{"compound": "CuTiNbO5", "space_group": "No. 4", "method": "HSE06 hybrid DFT", "volume [Å³/atom]": 13.8}
{"compound": "Mo2O3", "space_group": "No. 167", "method": "r2SCAN+U", "energy of formation [eV/atom]": -1.93}
{"compound": "Eu2BN2Br", "space_group": "No. 166", "method": "r2SCAN meta-GGA", "shear modulus [GPa]": 18, "Young's modulus [GPa]": 48}
{"compound": "Nd2B5C3", "space_group": "No. 38", "method": "r2SCAN meta-GGA", "phonon-limited resistivity at 300 K along the best direction in r2SCAN [μΩ cm]": 17.73, "ratio of the highest to the lowest resistivity by direction in r2SCAN": 1.13, "phonon-limited resistivity at 77 K by Ziman's formula in r2SCAN [μΩ cm]": 1.83, "rise of the phonon-limited resistivity with temperature at 300 K [% per K]": 0.476, "Drude lifetime of the electrons at 300 K in r2SCAN [fs]": 18.2, "plasma energy in r2SCAN [eV]": 3.80}
{"compound": "LiZr3Co3SnBi2", "space_group": "No. 156", "system": "temperature: 900, bands: hse06, carriers: holes, doping: 19", "method": "perturbation theory (r2SCAN)", "electronic permittivity, as AMSET was given it": 19.1}
{"compound": "GaO", "space_group": "No. 38", "method": "r2SCAN meta-GGA", "density [g/cm³]": 4.20, "cohesive energy [eV/atom]": 4.52}
{"compound": "Pd2PtAl6", "space_group": "No. 123", "method": "r2SCAN, from the optical spectrum", "plasma energy of the free electrons [eV]": 6.91}
{"compound": "orthorhombic Ga2Se3", "space_group": "No. 44", "method": "an independent-particle absorption spectrum (r2SCAN, shifted to HSE06's gap)", "computed height of the onset of absorption above the band gap [eV]": 0.45, "birefringence at 589 nm": 0.119, "refractive index at 589 nm": 2.95, "experimental value": "Ga2Se3 (F-43m): refractive index 2.7 (Wemple-DiDomenico fit to the index from reflectance below the gap)"}
{"compound": "Cu2In6O5Br5", "space_group": "Immm", "method": "r2SCAN meta-GGA", "net moment [μB/atom]": 0.00}
{"compound": "Al2Nb6O11", "space_group": "No. 164", "system": "(0001) surface plane", "method": "r2SCAN meta-GGA", "surface energy [J/m2]": 1.29}
{"compound": "LiMoOF4", "space_group": "No. 85", "method": "r2SCAN+U+rVV10", "volume [Å³/atom]": 12.2}
{"compound": "Ru4AlSi3", "space_group": "No. 123", "method": "r2SCAN meta-GGA", "density [g/cm³]": 8.59, "energy above competing phases [meV/atom]": 7, "cohesive energy [eV/atom]": 6.07, "states at Fermi level [per eV per atom]": 0.16}
{"compound": "PdBi2", "space_group": "No. 139", "method": "r2SCAN+rVV10", "shear modulus [GPa]": 17, "Young's modulus [GPa]": 46}
{"compound": "Ni6PtO8", "space_group": "No. 225", "method": "r2SCAN+U+rVV10", "density [g/cm³]": 7.60, "energy above competing phases [meV/atom]": 21}
{"compound": "BiO(IO3)", "space_group": "No. 29", "method": "r2SCAN+rVV10", "volume [Å³/atom]": 14.7, "experimental value": "volume 14.96 Å³/atom (296 K, diffraction)"}
{"compound": "ScTi4Ni4CuGe5", "space_group": "R3m", "method": "HSE06 hybrid DFT", "energy of formation [eV/atom]": -0.71}